Computed values

1. Rb5Au3O2 [Pbam]: r2SCAN+rVV10 volume per atom 28.9 Å³/atom [experiment: volume 29.92 Å³/atom (diffraction)]
2. VW2Mo [Fm-3m]: DFT-r2SCAN unscreened free-carrier plasma energy ħω_p 6.95 eV, lowest plasmon excitation energy 15.66 eV, total solar absorptance of an opaque surface 36 %, visible transmittance T_vis at a film thickness of 10 nm 18 %, average interband dielectric loss factor ε″ over the 800–2500 nm band 37
3. LiSr2BiS4 [Imma]: r2SCAN shifted to the HSE06 gap+SOC RI at 589 nm (along a) 2.97, refractive index for 589 nm light polarised parallel to the b-axis 2.83, refractive index n in the crystallographic c direction at λ = 589 nm 3.15
4. BaBiBSe4 [P21/m]: DFT-HSE06 calculated direct band gap 1.89 eV, calculated band gap including spin-orbit coupling 1.45 eV, calculated spin-orbit-corrected direct band-gap energy 1.58 eV
5. Rb8Au5Cl [I-4]: DFT-r2SCAN volume per atom 38.8 Å³/atom
6. Sr3Pd2Pt7 [R-3m]: DFT-r2SCAN Sr 4d PDOS at E_F (states/eV/Sr atom) 0.12, Pd 4d PDOS at E_F (states/eV/Pd atom) 0.49, Pt 5d PDOS at E_F (states/eV/Pt atom) 0.59
7. LuNbOs2 [P4/mmm]: DFT-r2SCAN Re ε_r at 633 nm wavelength 21, ε_2 at 633 nm 30
8. SrZnOTe [P212121]: DFT-r2SCAN conduction-band density-of-states effective mass 0.24 mₑ, N_c at 300 K 2.9e+18 cm^-3, gap to the next-higher conduction band 0.78 eV, effective hole mass 1.7 mₑ, m*_DOS,h 2.0 mₑ, N_v at 300 K 7.3e+19 cm^-3